r2SCAN+rVV10 run on Cs2SbOF5(010) surface (Cm) finished: surface energy = 0.4 J/m^2
r²SCAN run on Sr-Ag-Ga compound SrAgGa6 (P4/mmm) finished: volume = 20 A^3/atom
r²SCAN run on Zr2SiAsS2(001) surface (P-4m2) finished: work function φ = 4.6 eV
r²SCAN run on Sm-Ir-In compound SmIrIn (P-62m) finished: volume = 22 A^3/atom
r2SCAN+rVV10 run on Mg7TeI12 (R-3), (3-1-21) surface finished: surface energy = 0.2 J/m^2
HSE run on NaSrSbO4 (P2_1/c) finished: calculated bandgap = 4.4 eV
r²SCAN run on protactinium palladium gallium germanide (PaPdGa4Ge) (P4/mmm) finished: calculated density = 8.87 g cm⁻³, energy above the lowest-energy combination of other phases = 1 meV per atom, cohesive energy (E_coh) = 4.14 eV atom⁻¹, electronic DOS g(EF) = 0.44 per eV per atom
r²SCAN run on In2Zr6P3S6 (R-3), (0001) surface finished: work function φ = 3.9 eV
r²SCAN run on indium molybdenum oxide (InMo3O6) (P1) finished: calculated min. direct gap = 0.37 eV
r²SCAN run on CoRhGeO5(112) surface (P2_1/c), no spin finished: surface energy = 1.6 J/m^2
r²SCAN run on pyrochlore Yb2Ge2O7 finished: volume = 11 A^3/atom [experimental value: volume = 10.78 Å³/atom (diffraction)]
r²SCAN run on Ga3Al5Ge6SiAs9 (Cm) finished: volume = 23 A^3/atom
the study of a defect in DD-RSH-CAM (on r2SCAN+rVV10's structures) run on SrCaYAgHg2O6 (P2_1/m), Na at the Hg position (NaHg) finished: defect acceptor ionization energy EA − EV from DD-RSH-CAM = 1.18 eV, deepest defect level from the nearest band edge (DD-RSH-CAM) = 1.18 eV
r²SCAN run on Ba8HfIr4Ta3O24(100) surface (Pm-3m) finished: surface energy = 1.3 J/m^2
r²SCAN run on titanium cobalt beryllium silicide (Ti3Co4Be7Si) (R-3m) finished: maximum atomic magnetic moment μ_max = 1.31 μB, saturation magnetization = 0.14 T, magnitude of the spin polarization at the Fermi level = 25 %
r²SCAN run on magnesium aluminum oxide (MgAl2O4) (Imma) finished: calculated density = 3.64 g cm⁻³, energy above the lowest-energy combination of other phases = 39 meV per atom, cohesive energy (E_coh) = 6.11 eV atom⁻¹ [experimental value: MgAl2O4 (Fd-3m): density = 3.57 g/cm³, cohesive energy = 6.101 eV per atom]